Simulation summary

Compound	Symmetry	System	Functional	Remark	Result	lab value
tetragonal VO (vanadium(II) oxide)	P4/nmm	(001)-oriented surface, 4.5 Å film	DFT-HSE06	doubtful: it includes the strain energy of another functional's geometry	surface energy -0.74 J/m2	-
ScHf2Pt9	P4/mmm	Zr substituting for Hf, 1 in 8	DFT-r2SCAN	-	substitution energy 0.14 eV	-
ZrTi2Se6	-	neutral Ti vacancy in a sheet, 27-atom cell, from the pure elements	DFT-PBEsol	-	formation energy 4.96 eV	-
rhombohedral Pb3Nb2O8	R-3m	-	TM	-	formation energy -2.00 eV/atom	-
hexagonal Ni2Sn3	P6_3/mmc	(0001)-oriented surface, 12.4 Å film	DFT-PBEsol	-	work function 3.98 eV	-
tetragonal Li3NbO4 (trilithium niobate)	I4/mmm	(100)-oriented surface, 10.2 Å film	DFT-PBEsol	-	electron affinity 4.75 eV	-
orthorhombic NbSe5	Cmcm	freestanding sheet, 3 layers	HISS	-	density of states within about 0.2 eV of the Fermi level 0.216 states/eV per atom	-
rhombohedral Fe4Co3	R-3m	-	DFT-r2SCAN	-	formation energy -0.19 eV/atom	-
monoclinic Ga5AlN5P	Cm	-	MACE-MPA-0 (machine-learned potential)	-	bulk modulus 118 GPa	-
orthorhombic TaSe2 (tantalum(IV) selenide)	Cmce	freestanding sheet, 1 layer	r²SCAN+D3(BJ)	-	work function 5.54 eV	TaSe2 (P63/mmc): work function 5.5 eV (film, 4 layers, in-situ ultraviolet photoemission)
tetragonal La2Y2O	P4/mmm	neutral oxygen monovacancy, 30-atom cell	DFT-r2SCAN	-	largest shift of a host atom 0.141 Å	-
BaPd5Ga2	Immm	-	PET-OMat-S (machine-learned potential)	without LO-TO splitting	highest zone-center phonon frequency 245 cm-1	-